Calculated properties

InGaAsSb (space group Pmm2); WC; volume 28.3 Å³ per atom
Al2O7Zr2 (space group C2/m), under 4 GPa; r2SCAN meta-GGA; volume 12.0 Å³ per atom
Cs2O (space group R-3m), -3% biaxial strain in the (0001) plane; DFT (PBE); volume 37.7 Å³ per atom [lab value: unstrained Cs2O (R-3m): volume 33.10 Å³/atom (diffraction)]
CGeSi2 (space group P3m1), (10-10) plane strained biaxially by +1%; GFN1-xTB (tight binding); volume 16.8 Å³ per atom
ordered Ge0.5Si2.5N4 (space group R-3m); DFT (PBE); volume 8.8 Å³ per atom
ordered TiTa0.5Nb0.5SiGe (space group Pmm2); PET-OMAD-S (machine-learned potential); volume 15.4 Å³ per atom
forsterite (Mg2O4Si) (space group Pnma), under 7.5 GPa; rigid-ion Morse (force field); volume 10.0 Å³ per atom [lab value: Mg2O4Si (Pnma) at ambient pressure: volume 10.37 Å³/atom (295 K, diffraction)]
Cu2Se2Tl (space group I4/mmm), (100) plane strained biaxially by -2.4%; DFT (PBE); volume 21.3 Å³ per atom
LiNa2S3 (space group Amm2); PBEsol+D3(BJ); volume 18.9 Å³ per atom
Al3NdNiPd (space group P6_3/mmc), (0001) plane strained biaxially by -1%; DFT (PBEsol); volume 16.7 Å³ per atom
CePtSi2 (space group Cmcm), (100) plane strained biaxially by +1%; CHGNet 0.3.0 (machine-learned potential); volume 18.8 Å³ per atom [lab value: unstrained CePtSi2 (Cmcm): volume 18.99 Å³/atom (diffraction)]
MgZnHgTe3 (space group Imm2); DFT (PBEsol); volume 31.8 Å³ per atom
NbO6Pb2Sn (space group P4/mmm); SevenNet-l3i5 (machine-learned potential); volume 14.0 Å³ per atom
ordered MoSe1.5Te0.5 (space group P3m1), (0001) plane strained biaxially by +0.75%; PET-OMat-S+D3(BJ) (machine-learned potential); volume 21.0 Å³ per atom
zinc-blende CdTe; WC; volume 34.4 Å³ per atom [lab value: volume 34.01 Å³/atom (diffraction)]
TaNb2C3 (space group Immm), -1% biaxial strain in the (001) plane; PW91; volume 11.1 Å³ per atom